Computed values

At the DFT-LDA level, beta-tridymite SiO2 (P63/mmc) (-1% uniaxial strain along [1-100]) shows a calculated min. direct gap of 6.707 eV. When unstrained SiO2 (P42/mnm) is measured, the optical gap is 8.75 eV (single crystal, 290 K, optical absorption threshold).

According to PW91, hexagonal scandium nitride (ScN) (P6₃mc) (constrained to the InN lattice) (remark: without LO-TO splitting) has a highest Γ-point phonon frequency of 497 1/cm. In the lab, ScN (Fm-3m) shows a highest zone-centre phonon of 340.7 cm⁻¹ (film, spectroscopic ellipsometry).

According to rVV10, Ge2InSbTe5 (P3m1) (-3% uniaxial strain along [1-100]) has a mean transverse normal strain of 1.122 %.

According to optB88-vdW, trigonal TaTi₂ (P3m1) has a DOS near EF (about ±0.4 eV) of 1.630 states/eV per atom.

According to DFT (PBEsol), KF (Fm-3m) has an average electron effective mass of 0.54 m₀.

According to PET-OMat-S (machine-learned potential), In2AlBC2 (P-6m2) (at 2 GPa) has an average volume per atom of 14.5 A^3/atom.

According to r2SCAN meta-GGA, monoclinic PtSe₈Sn₂Ti (C2/m) (remark: doubtful: the gap is so narrow that the bands may be inverted) has an average electron effective mass of 0.31 m₀.

According to DFT-LDA, monoclinic Nb₃Si₄Zr (Pm) (remark: doubtful: it includes the strain energy of another functional's geometry) has an E_form of -0.69 eV atom⁻¹.